Simulation summary

According to PBE, Al1 Ga1 (P4/mmm) has a calculated band gap of 0.00 eV.

At the HSE06@PBE level, Ga3AlN4 (P-43m) (+1.6% biaxial strain in the (001) plane) shows a calculated band gap of 3.43 eV. As measured, Ga3AlN4 (alloy, P63mc) has a band gap of 3.95 eV (film, 106 nm, 300 K, spectroscopic ellipsometry).

According to PBE+rVV10L, Hf2 Pt2 S7 Se1 (Cm) (constrained to the Hf$_2$Sn$_2$S$_7$Se lattice) has a calculated band gap of 0.62 eV.

At the HSE06 level, Pb2TiSnO6 (Pmm2) shows a calculated band gap of 3.15 eV.

According to rSCAN, As1 Nb3 P2 (Imm2) has a calculated band gap of 0.00 eV.

At the HSE06@PBE level, Cd1 Se2 Zn1 (P3m1) (constrained to the CdZnS$_2$ lattice) shows a calculated band gap of 1.89 eV. As measured, unstrained Cd1 Se2 Zn1 (alloy, F-43m) has a band gap of 2.1 eV (experimental value quoted from Adachi's 2009 compilation).

According to PBEsol, Al1 P2 Sc1 (P3m1) has a calculated band gap of 1.56 eV.

According to PW91, Ca1 F4 Sr1 (R$\bar{3}$m) has a calculated band gap of 7.11 eV.

According to PBEsol, Hf1 S1 Se1 (P3m1) has a calculated band gap of 0.61 eV.

According to PBEsol, TiVO4 (P21/m) (-3% uniaxial strain along [010], other dimensions held) (remark: doubtful: the gap is so narrow that the bands may be crossed or inverted) has a calculated band gap of 0.13 eV.

At the PBE level, Ba2 Hg3 O14 Pd7 (C2/m) (uniaxial ε_[001] = +2.4%, ε$_⊥$ = 0) shows a calculated band gap of 0.00 eV.

At the vdW-DF2 level, a 2D form of Mo1 Re1 Se4 shows a calculated band gap of 0.00 eV.

At the HSE06@PBE level, cubic SbK$_3$ shows a calculated band gap of 1.35 eV. When it is measured, the band gap is 1.4 eV (cubic, p-type).

According to PBE, Mg3Cu3P4 (P-43m) (on the lattice of Mg3Cu3As4) has a calculated band gap of 0.00 eV.

According to PBE0@PBE, paraelectric SnPS$_3$ has a calculated band gap of 3.16 eV.

According to SCAN, Ge4 S1 Se2 Te1 (Pm) (-1.5% (001) biaxial strain) has a calculated band gap of 0.57 eV.

At the PW91 level, I1 Sb1 Ta1 (P$\bar{6}$m2) shows a calculated band gap of 0.00 eV.

At the GW (G0W0 from PBE) level, half-Heusler TiCoSb (F-43m) (at 2 GPa) shows a calculated band gap of 1.43 eV.

According to LAK, Ag3 Al3 Cu4 (P3m1) has a calculated band gap of 0.00 eV.

At the HSE06@PBE level, Ba4 O15 Sn5 Sr1 (P4/mmm) shows a calculated band gap of 2.58 eV.

According to HSE06, a 2D form of S1 Se2 Sn1 Te1 Ti1 (both in-plane lattice constants changed by +2%) (remark: doubtful: the step to a band edge, which was taken from another method's bands, may not hold here) has a calculated band gap of 0.35 eV.

At the r2SCAN level, As7 Ga5 In2 (P1) (+2.4% (100) biaxial strain) shows a calculated band gap of 0.23 eV.

At the HSE06@PBE level, Ag2PbO2 (C2/c) shows a calculated band gap of 2.45 eV.

At the PBEsol level, HfTiO4 (R-3m) shows a calculated band gap of 1.51 eV. In experiments on HfTiO4 (orthorhombic, Pbcn), the optical gap is 3.42 eV (film, annealed, indirect allowed transition, XPS Hf:Ti 0.38:0.62, optical absorption).